Calculated properties

With r2SCAN+D4, we obtain for Sb2S (P-3m1) a G-modulus of 20 GPa and a tensile modulus of 50 GPa.
Calculations on Co1 Er1 Ga1 (Pnma, No. 62) with r2SCAN+rVV10 (remark: 4f moments left out) yield a maximum magnetic moment on an individual atom of 1.33 Bohr magnetons, a saturation magnetization of 0.00 T, an abs(P(E$_F$)) of 0.00 % and an energy gain of the FM state over the most stable alternative spin configuration of -75 meV per magnetic atom.
Calculations on a neutral O monovacancy ($\mathrm{V_{O}}$) in In2 O6 Te1 (P321, No. 150) with DFT-r2SCAN yield a ΔM$_{tot}$ per vacancy of 0.00 Bohr magnetons.
With band alignment in G0W0 (on r2SCAN's bands), we obtain for Bi1 Cs1 Hg1 Te3(010) surface (Cmcm, No. 63) (remark: about 1.3 eV more on a face of like energy) a G₀W₀ minimum band-edge margin for overall water splitting at neutral pH on the lowest-energy surface of -1.47 eV.
With DFT-PBEsol, we obtain for Al1 Hf1 Ti1 (P6$_3$/mmc, No. 194) a theoretical density of 7.86 g/cm3, an energy above the lowest-energy combination of other phases of 96 meV atom⁻¹ and a density of states at the Fermi level of 1.03 per eV per atom.
Calculations on Sb5 Sc6 Te1 (C2/m, No. 12) with r2SCAN+rVV10 yield a calculated bandgap of 0.00 eV.
Calculations on Cs1 Ge1 S5 Ta1 (P-1, No. 2) with DFT-r2SCAN yield an atomic volume of 27.6 Å³/atom.
With optB86b-vdW, we obtain for the (110) surface of Cu2Te3 (C2/m) a work function of 4.77 eV.
Calculations on Mo3 Si4 Y2 (Pnma, No. 62) with DFT-r2SCAN yield a bulk modulus K of 160 GPa.
Calculations on ordered inverse spinel Zn$_2$SnO$_4$ (P4$_1$22, No. 91) (ion: H, by: interstitial, directions: 1) with a learned potential (on structures that it relaxed and DFT didn't) yield a MLFF-predicted migration energy E$_m$ of H_i along the easiest route of 0.369 eV.
Calculations on CuGeAsS (Pmn21) with DFT-r2SCAN yield an atomic volume of 20.1 Å³/atom.
With r2SCAN+rVV10, we obtain for P3 Sr1 (C2/m, No. 12) an atomic volume of 22.1 Å³/atom.
With DFT-r2SCAN, we obtain for the (100) surface of Ag2SnSeS2 (Cmc21) a surface energy σ of 0.19 J/m2.
Calculations on Co3 Ni2 (R-3m, No. 166) with DFT-r2SCAN yield a calculated bandgap of 0.00 eV.
With DFT-r2SCAN, we obtain for CaFe2O4-type NaTi$_2$O$_4$(101) surface a surface energy σ of 1.12 J/m2.
Calculations on Ir4 Ru1 (I4/m, No. 87) with DFT-r2SCAN yield a G-modulus of 246 GPa and a tensile modulus of 605 GPa.
With DFT-r2SCAN, we obtain for Fe4BeSi2B (I4/mcm) an E$_f$ of -0.15 eV atom⁻¹.
With r2SCAN+rVV10, we obtain for edgarbaileyite (Hg$_6$Si$_2$O$_7$) an E$_f$ of -1.44 eV atom⁻¹.
Calculations on trigonal HfMo$_2$O$_8$ (P-31c, No. 163) with r2SCAN+D4 yield a calculated bandgap of 3.68 eV.
Calculations on wurtz-stannite Li$_2$CdSiS$_4$ with DFT-HSE06 yield a calculated minimum direct energy gap of 3.90 eV and a calculated E$_g$ (with SOC) of 3.87 eV. In the lab, Li2CdSiS4 (Pmn21) shows a band gap of 3.76 eV (orthorhombic) and a band gap of 3.76 eV.
Calculations on As4 Be1 Cd1 Sn2 (I-4, No. 82) with r2SCAN+rVV10 yield an atomic volume of 24.8 Å³/atom.
With DFT-r2SCAN, we obtain for GaAl3As4 (P-43m) a theoretical density of 4.09 g/cm3, an energy above the lowest-energy combination of other phases of 3 meV atom⁻¹ and an atomization energy per atom of 3.72 eV atom⁻¹.
Calculations on Ag1 Cd24 Hg7 Se32 (P-43m, No. 215) with r2SCAN+rVV10 yield a theoretical density of 6.15 g/cm3, an energy above the lowest-energy combination of other phases of 21 meV atom⁻¹, an atomization energy per atom of 2.55 eV atom⁻¹ and a density of states at the Fermi level of 0.22 per eV per atom.
With DFT-r2SCAN, we obtain for O6 Sr3 W1(001) surface (P2$_1$/c, No. 14) a surface energy σ of 0.97 J/m2.